Within CHGNet 0.3.0 (machine-learned potential), perovskite ZnNaF3 (+1.5% biaxial strain in the (001) plane) is found to have a volume of 12 A^3/atom. Experiment gives unstrained ZnNaF3 (Pnma) a volume of 11.72 Å³/atom (293 K, diffraction).

InMo3Se3 (No. 176) (-1% biaxial strain in the (0001) plane) was studied in PET-OMat-S (machine-learned potential), where its volume equals 23 A^3/atom.

ordered In0.75Ga0.25Se (No. 121) (+1% biaxial strain in the (001) plane) was studied in r²SCAN, where its volume equals 28 A^3/atom.

Within PBE+D3(BJ), ordered Mg0.8Zn0.2Se (No. 87) is found to have a volume of 20 A^3/atom.

La3Si2 (No. 127) was studied in LDA, where its volume equals 26 A^3/atom.

MgSiO3 (R3c) was studied in revPBE, where its volume equals 9 A^3/atom. As measured, MgSiO3 (Pbca) has a volume of 10.42 Å³/atom (diffraction).

Within LDA, ordered Hf0.2Zr0.8N (No. 87) (-1.5% uniaxial strain along [001]) is found to have a volume of 11 A^3/atom.

Within PBEsol, CuAg2Co (No. 25) (at 9 GPa) is found to have a volume of 13 A^3/atom.

Within LDA, Zn2Sn2Se3Te (No. 123) is found to have a volume of 23 A^3/atom.

GeSi5 (No. 12) was studied in GFN1-xTB (tight binding), where its volume equals 22 A^3/atom.

Within PBE, Sb2TiAlO6 (Pmm2) is found to have a volume of 13 A^3/atom.

SbGaAlN3 (No. 9) was studied in vdW-DF2, where its volume equals 15 A^3/atom.